Simulation summary

Compound; Symmetry; Case; Theory; Remark; Result; experiment
Mn9InGa2; P-62m; -1% biaxial strain in the (0001) plane; SCAN; doubtful; net magnetization 0.61 μB/atom; -
HfNb6N7; R-3m, no. 166; -; PET-OMat-S (machine-learned potential); -; minimum optical phonon frequency ω_min at the Γ point (imaginary modes negative) 64.23 cm-1; -
vacancy-ordered double perovskite Rb2PtBr6; Fm-3m, no. 225; using the Rb2SeBr6 cell parameters; PBE; -; bulk modulus K 8 GPa; -
SnSSe; P21/m, no. 11; +1.6% (100) biaxial strain; GW (G0W0@PBE); -; computed electronic band gap 1.06 eV; SnSSe (alloy, P-3m1): band gap = 1.59 eV (nanostructure, diffuse reflectance)
rock-salt SrS; Fm-3m; +3% uniaxial strain along [001], other dimensions held; r2SCAN; without LO-TO splitting; highest phonon wavenumber at q = 0 (without LO–TO splitting) 187 cm-1; unstrained SrS (Fm-3m): zone-centre TO phonon = 185 cm⁻¹
Zr2CN; P4/mmm, no. 123; -; PET-OMat-S (machine-learned potential); -; formation energy -1.42 eV atom⁻¹; -
orthorhombic ZnGeN2; Pna21; +1.5% shear strain between [001] and [010]; PBEsol; -; "average nearest-neighbor distance 1.899 Å; smallest first-neighbour distance of nitrogen 1.854 Å; first-shell N bond distance (max.) 2.038 Å"; -
MgZnO2; P3m1; -; LDA; -; structural energy difference relative to the C2/m form 71.74 meV/atom; -